Crystal & Space group & System & Theory & Result & lab value \\
\hline
trigonal Na2RhO2F & P-3m1 & - & r2SCAN+D3(BJ) & electron band mass 1.40 m_0 & - \\
monoclinic SrCa3Ge2O8 & Pm & - & PBEsol & directional harmonic mean hole mass ⟨1/m_h*⟩⁻¹ 2.191 m_0; Hill shear modulus 68.35 GPa; Hill Young's modulus E_H 174.8 GPa; Hill-averaged Poisson ratio 0.279; polycrystalline longitudinal sound velocity 6.885 km s⁻¹ & - \\
orthorhombic CuSn4 & Ccce & - & PBEsol & electronic density of states near the Fermi level (within about 0.2 eV) 0.431 states/eV per atom & - \\
tetragonal Pb2SeTe & P4/nmm & +2.4% equibiaxial strain in (001) & LDA & computed E_gap 0.30 eV & unstrained PbSe0.5Te0.5 (alloy, Fm-3m): band gap = 0.3 eV (300 K, optical gap) \\